First-principles data

Calculations on Ba substituting for Y in YWO4 in C2/c (1 in 4) with PBEsol (remark: doubtful: this method may have relaxed the cell to another structure than the given one) yield a density of states within about 0.4 eV of the Fermi energy of 0.430 states/eV per atom. With r2SCAN, we obtain for a neutral Si monovacancy (site 7 of 11) in GeSi11Sn2 in Cm (42-atom cell, from the pure elements) (remark: doubtful: it includes the strain energy of another functional's geometry) an E_f of 3.63 eV. With PBEsol, we obtain for AlAs3Ga2 in C2 a bulk modulus B0 of 70 GPa. Calculations on the (001) surface of PtS2 in Fd-3m (12.5 Å film) with TPSS yield an ionization energy of 5.53 eV. With HSE06, we obtain for the (11-20) face of Pt2Sn3 in R-3c (10.2 Å film) a density of states within about 0.2 eV of the Fermi energy of 0.375 states/eV per atom. With r²SCAN+rVV10, we obtain for Co3NiO8 in R-3m a total magnetic moment per atom of 0.25 μB/atom. With r²SCAN+rVV10+SOC, we obtain for Al3Au4La2Si in P-4m2 a density of states within about 0.4 eV of the Fermi energy of 0.448 states/eV per atom. Calculations on the (100) face of Al2In3P5 in C2 (9.0 Å film) with PBEsol yield an ionization energy of 4.73 eV. Calculations on substitutional Te on the Br site in Br4CuGa in I-4 (1 in 20) with N12 (remark: doubtful: it includes the strain energy of another functional's geometry) yield a substitution energy of 1.65 eV. With PBEsol, we obtain for a neutral P monovacancy (site 4 of 4) in AsIn6P4Sb in C2 (36-atom cell, from the pure elements) an E_f of 1.83 eV. Calculations on P substituting for S (site 4 of 4) in PbZnS2 in P3m1 (1 in 16) with rVV10 (remark: doubtful) yield a M_tot per cell of 0.208 Bohr magnetons and a maximum local spin moment of 0.024 Bohr magnetons. Calculations on Ge3Si5Sn2 in Cm with PBEsol yield a ΔHf of 0.06 eV/atom. Calculations on substitutional Ca on the Sr site in double perovskite AlO6Sr2Ta (1 in 8) with MACE-MPA-0 (machine-learned potential) yield a substitution energy of 0.25 eV. With r²SCAN+rVV10, we obtain for the (100) face of Ca2O4Sn in Pbam (14.3 Å film) a surface energy γ of 1.95 J/m^2. With BEEF-vdW, we obtain for a neutral Cu interstitial in RuTlTeO6 in P312 (27-atom cell) a density of states within about 0.4 eV of the Fermi energy of 0.434 states/eV per atom, a spin polarisation near the Fermi level of -31.34 %, a M_tot per cell of 3.408 Bohr magnetons and a maximum local spin moment of 1.022 Bohr magnetons. Calculations on the (100) face of AsTiV in P4/nmm (8.9 Å film) with r2SCAN yield a surface energy γ of 2.09 J/m^2. Calculations on Cl substituting for O (site 3 of 3) in Ba4AgAuO6 in Cmcm (1 in 12) with vdW-DF-cx (remark: doubtful) yield a M_tot per cell of 0.001 Bohr magnetons and a maximum local spin moment of 0.002 Bohr magnetons. Calculations on Cl4MoOTl in C2 with LDA (remark: doubtful) yield a total magnetic moment per atom of 0.09 μB/atom. With optB88-vdW, we obtain for a neutral As vacancy (site 6 of 7) in Ga3Al4As7 in Cm (28-atom cell) (remark: doubtful) a M_tot per cell of 0.481 Bohr magnetons and a maximum local spin moment of 0.137 Bohr magnetons. Calculations on a neutral Zr monovacancy (site 1 of 4) in CrN8Zr7 in R-3m (48-atom cell) with PBEsol yield a density of states within about 0.4 eV of the Fermi energy of 0.287 states/eV per atom, a spin polarisation near the Fermi level of -11.47 %, a M_tot per cell of 5.715 Bohr magnetons and a maximum local spin moment of 1.871 Bohr magnetons. Calculations on substitutional Br on the F site (site 2 of 6) in Ba2F6OTi in Cc (1 in 24) with LDA yield a substitution energy of 3.67 eV. Calculations on Ba2LaRuO6 in P-1 with HSE06 (remark: not the ground state; doubtful: differences from other cells or methods may come from unequal k-meshes, smearings or other settings) yield a maximum local spin moment of 1.904 Bohr magnetons. Experiment gives Ba2LaRuO6 (P-1) an ordered moment of 1.96 μB (powder, for Ru, neutron diffraction). With r²SCAN+D4, we obtain for substitutional Mg on the In site in NaCl-type InP (1 in 16) a density of states within about 0.4 eV of the Fermi energy of 0.469 states/eV per atom. With PBEsol, we obtain for Bi2O6SbZr6 in Fmmm (remark: doubtful: it relaxed to a cell whose proportions differ from the given one's by over 8%) a density of states within about 0.4 eV of the Fermi energy of 0.322 states/eV per atom and an enthalpy of mixing ΔH_mix from the I4/mmm end members Zr2BiO2 and Zr2SbO2 of 1.269 meV per atom.